DFT results

trigonal BiSnSbO₆ (space group P3̄1c), dysprosium on the bismuth site, in the growth regime where the defect forms most readily by r2SCAN with HSE06 band edges -> formation energy in the 0 charge state with the Fermi level at the valence band maximum 0.17 eV
monoclinic K₂Co(CO₃)₂·4H₂O (space group P2₁/c), (101̄) facet, outermost layer 2 H, subsurface half a layer of O₄H₄, O and KC, from the bulk band edges by DFT-HSE06 -> EA 0.79 eV
monoclinic La₂NiRuO₆ (space group P2₁/c) by DFT-r2SCAN -> volume per atom 12.3 Å3/atom [experiment: volume 12.28 Å³/atom (diffraction)]
BaCu2GeSe4 (space group P3121) by r2SCAN+rVV10 -> ΔEf -0.84 eV/atom
tetragonal ThCr₂Ge₂ (space group I4/mmm), (101) facet, outermost layer Ge, subsurface Cr by DFT-r2SCAN -> atom-projected moment m of the Cr atoms closest to the surface 3.33 μ_B
CaCuO2 (space group P4/mmm), (112) surface, ending in half a plane of O over CaCu, from the bulk band edges by DFT-r2SCAN -> EA 4.39 eV
rhombohedral Ca₃NiMnO₆ (space group R3̄c), (112̄0) facet, outermost layer 2 Ca, subsurface 2 O, from the bulk band edges by DFT-HSE06 -> E_vac − E_VBM 4.77 eV
orthorhombic BaMnS₂ (space group Cmcm), (100) facet, outermost layer BaMnS₂, subsurface BaMnS₂ by r2SCAN+rVV10 -> surface formation energy 0.92 J m⁻²
hexagonal Ca₁₀V₃O₁₂(PO₄)₃F₂ (space group P6̄), (0001) facet, outermost layer half a layer of Ca, subsurface 3 O, from the bulk band edges by DFT-r2SCAN -> EA 2.07 eV
2H-aluminum nitride, nitrogen interstitial next to sulfur on the nitrogen site by DFT-r2SCAN (remark: S_N–N_i(+4) has rearranged away from the named sites; S_N–N_i(+4) may not be converged; the host may rearrange around S_N–N_i(+2)) -> (4+/2+) level relative to the valence band maximum 0.02 eV
chalcopyrite cadmium tin phosphide (space group I4̄2d), (110) facet, outermost layer CdSnP₂, subsurface CdSnP₂ by r2SCAN+rVV10 -> surface formation energy 0.83 J m⁻²
CaZr0.75Rh0.25O3 (space group Pnma), random alloy by DFT-r2SCAN -> average Zr–O bond length 2.09 Å, average Rh–O bond length 2.02 Å